DFT results

| Crystal | Symmetry | Case | Theory | Remark | Result | experimental value |
|---|---|---|---|---|---|---|
| Nb2CrCu | Fm-3m, No. 225 | - | HSE | doubtful | average vF 4.627 10⁵ m/s | - |
| ZrGa2 | P6/mmm, No. 191 | - | r²SCAN | doubtful | average vF 4.832 10⁵ m/s | - |
| In3Sn | I4/mmm | - | BEEF-vdW | - | average vF 10.90 10⁵ m/s | - |
| ScInAuAl | Pmmm, No. 47 | in the ScInGaAl lattice | GGA-PBEsol | doubtful | average vF 6.679 10⁵ m/s | - |
| RhPt3 | P4/mmm, No. 123 | - | r²SCAN | - | average vF 3.257 10⁵ m/s; modulus of rigidity (Hill average) 75.42 GPa; Hill-averaged Young's modulus 207.3 GPa; C11 379.4 GPa; C12 212.6 GPa; C13 234.2 GPa | RhPt3 (alloy, Fm-3m): Young's modulus = 201.3 GPa (compiled from Darling) |
| LiAu2Sn | Fm-3m, No. 225 | - | WC | doubtful | average vF 10.11 10⁵ m/s | - |
| Nb2MoZn | P4/mmm | -0.75% uniaxial strain along [110] | r²SCAN | doubtful | average vF 4.174 10⁵ m/s | - |
| BaLa | P-3m1, No. 164 | in the BaSr lattice | DFT-LDA | doubtful | average vF 1.892 10⁵ m/s | - |
| Pd2AgZn | P4/mmm, No. 123 | in the Au2AgZn lattice | AM05 | doubtful | average vF 9.339 10⁵ m/s | - |
| InZn2 | C2/m | - | r²SCAN | doubtful | average vF 15.49 10⁵ m/s | - |
| Sn2AsS | R-3m | - | HISS | doubtful | average vF 7.747 10⁵ m/s | - |
| Ag2In | C2/m, No. 12 | in the Mg2In lattice | HSE | doubtful | average vF 12.31 10⁵ m/s | - |